Task: estimate the hybrid DFT (HSE06) result for Cs3SbO (space group P-4m2).
Answer: computed band gap 0.9 eV

Q: What does hybrid DFT (HSE06) give for monoclinic HfO17V6 (space group C2)?
A: The computed band gap is 3.5 eV.

Q: What does G0W0 with spin-orbit coupling give for rhombohedral Ba3CdMgSb2Te2 (space group R3m)?
A: The computed band gap is 1.3 eV.

Q: What does r²SCAN+U+rVV10 give for trigonal AsGeNi2O7Tl (space group P31c)?
A: The computed band gap is 3.1 eV.

Q: What does HSEsol give for SnSO4 (space group Pnma)?
A: The computed band gap is 5.5 eV.

Q: What does r²SCAN+rVV10 give for rhombohedral ClRhSe (space group R3m)?
A: The computed band gap is 1.5 eV.
In experiments on ClRhSe (P63mc), the band gap is 1.4 eV (powder, 295 K, transmission EELS onset).

Q: What does r²SCAN+rVV10 give for monoclinic Be3MgTe6Zn2 (space group C2)?
A: The computed band gap is 2.4 eV.

Q: What does r²SCANh give for monoclinic AuLu3O36Ta12 (space group Pm)?
A: The computed band gap is 2.8 eV.

Task: estimate the r²SCAN+rVV10 result for monoclinic Na5Se8VW (space group C2).
Answer: computed band gap 1.0 eV

Q: What does hybrid DFT (HSE06) give for cubic FeRuSiTi (space group F-43m)?
A: The computed band gap is 1.4 eV.

Task: estimate the DFT (r2SCAN) result for monoclinic BrMg2P3 (space group C2/c).
Answer: computed band gap 2.0 eV

Task: estimate the HSE06+D3 result for orthorhombic ClF2Sc (space group Pmmn).
Answer: computed band gap 5.9 eV

Q: What does hybrid DFT (HSE06) give for trigonal Mg5O15Ta4 (space group P3)?
A: The computed band gap is 5.4 eV.

Task: estimate the hybrid DFT (HSE06) result for TiWFe4Al2 (space group I41/amd).
Answer: computed band gap 1.2 eV

Task: estimate the hybrid DFT (HSE06) result for Y3BiO7 (space group Cmcm).
Answer: computed band gap 2.9 eV

Task: estimate the DD-r²SCANH result for orthorhombic Al2F2O4Si (space group Pnma).
Answer: computed band gap 10.7 eV